DFT results

Within AM05, NbSrO₃ (space group Cmcm) is found to have a theoretical band gap E_g of 0.00 eV.
In experiments on WS2 (P63/mmc), the band gap is 1.3 eV (2H, bulk). 2H-WS2 (space group P63/mmc) was studied in optB88-vdW, where its theoretical band gap E_g equals 1.00 eV.
TiZrPb₂O₆ (space group I4mm) was studied in WC, where its theoretical band gap E_g equals 2.13 eV.
ReSnS₂Se₂ (space group P2/m) was studied in LDA (VWN), where its theoretical band gap E_g equals 0.00 eV.
Experimentally, GaPO4 (P3121) has a band gap of 7.1 eV. alpha-GaPO4 (space group P3121) was studied in r2SCAN, where its theoretical band gap E_g equals 5.31 eV.
Within PBE+D3(BJ), Tl₆Sb₅Bi (space group P4̄m2) (-3% uniaxial strain along [100]) is found to have a theoretical band gap E_g of 0.00 eV.
Experiment gives ThSi2 (ThSi2 type (tI12), I41/amd) a band gap of 0 eV (a metal, no gap). ThSi₂ (space group I4/mmm) was studied in r2SCAN+SOC, where its theoretical band gap E_g equals 0.00 eV.
Within AM05, La4InSnPb4 (space group P4/m) is found to have a theoretical band gap E_g of 0.00 eV.
Zn2SnGeO6 (space group R3) was studied in HSE06@PBE, where its theoretical band gap E_g equals 2.94 eV.
Within HSE06@PBE, GeSi2O6 (space group C2) (-0.8% biaxial strain in the (100) plane) is found to have a theoretical band gap E_g of 6.70 eV.
Ti₃HfO₈ (space group Pmmm) (+1.6% uniaxial strain along [010]) was studied in PBE, where its theoretical band gap E_g equals 1.76 eV.
Ge2SeTe (space group R-3m) was studied in PBE, where its theoretical band gap E_g equals 0.15 eV.
Within AM05, BiLiCl₆ (space group R3̄) is found to have a theoretical band gap E_g of 0.22 eV.
In the lab, unstrained InP (F-43m) shows a band gap of 1.35 eV (300 K). Within HSE06@PBE, zinc-blende InP (+0.75% uniaxial strain along [110]) is found to have a theoretical band gap E_g of 1.20 eV.
In the lab, ZrSiO4 (amorphous) shows a band gap of 6.0 eV. Within PW91, ZrSiO4 (space group F-43m) is found to have a theoretical band gap E_g of 4.93 eV.
In the lab, unstrained LaRu2As2 (I4/mmm) shows a band gap of 0 eV (a metal, no gap). LaRu2As2 (space group I4/mmm) (on the lattice of LaRu2Si2) was studied in PBE, where its theoretical band gap E_g equals 0.00 eV.
Within LDA (VWN), GeSi₂N₄ (space group R3m) is found to have a theoretical band gap E_g of 2.45 eV.
Zn3SSeTe (space group P3m1) was studied in HSE06, where its theoretical band gap E_g equals 1.30 eV.
Within optB88-vdW, Pb₅Mg₃S₇Se (space group R3m) (+1.6% biaxial strain in the (0001) plane, other dimensions held) is found to have a theoretical band gap E_g of 0.40 eV.
Within PBE, KTlAl2F8 (space group Cmmm) is found to have a theoretical band gap E_g of 5.05 eV.
TiZrSrBaO₆ (space group Pmm2) was studied in PBE0, where its theoretical band gap E_g equals 4.85 eV.
Within HSE06, Al₂PSb (space group R3m) (-1.6% biaxial strain in the (0001) plane) is found to have a theoretical band gap E_g of 0.95 eV.
BaSr3Si4N8 (space group Cm) (+3% biaxial strain in the (001) plane, other dimensions held) was studied in PBEsol, where its theoretical band gap E_g equals 2.40 eV.
Within PBE+D3(BJ), InB7P8 (space group Pmm2) is found to have a theoretical band gap E_g of 0.00 eV.